trigonal Ti₂V₄W₃(10-11) surface (P-3m1, No. 164), 10.2 Å thick layer; vdW-DF-C09; net spin moment: 0.30 Bohr magnetons per atom
GaNTi₆, (11-20) slab, thickness t ≈ 12 Å (ordered-cell indices), Sn substitution at the outermost Ti sites; PBEsol; net spin moment: 0.10 Bohr magnetons per atom
L10 NiMn (P4/mmm); mBEEF; net spin moment: 2.42 Bohr magnetons per atom
NiAgCu4 (P-3m1), (10-10) surface, 4.5 Å film; HSE06; net spin moment: 0.16 Bohr magnetons per atom
Ir2MnTe6 (C2/m); PBEsol; net spin moment: 0.20 Bohr magnetons per atom
CoFe, (110) slab, thickness ≈ 8 Å; WC; net spin moment: 2.21 Bohr magnetons per atom
orthorhombic Co₃Si(100) surface (Pmmn, No. 59), 5.9 Å thick layer; PBEsol; net spin moment: 0.94 Bohr magnetons per atom
monoclinic Fe₂Pd₃Pt₄ (C2/m, No. 12); EV93; net spin moment: 0.93 Bohr magnetons per atom
tetragonal AsMnPt₅ (P4/mmm, No. 123); BEEF-vdW; net spin moment: 0.65 Bohr magnetons per atom; vs measured: saturation moment per atom 0.5059 μB (tetragonal MgPt5As-type, powder, 1.8 K, field-dependent magnetisation)
cubic AlCoCuIr(110) surface (F-43m, No. 216), 8.2 Å thick layer; HSE03; net spin moment: 0.48 Bohr magnetons per atom
hexagonal BCo₆Ge₂ (P-62m, No. 189); PBEsol; net spin moment: 0.59 Bohr magnetons per atom
orthorhombic Hf₂O₈TiW(010) surface (Cmm2, No. 35), 10.1 Å thick layer; r2SCAN (remark: doubtful); net spin moment: 0.11 Bohr magnetons per atom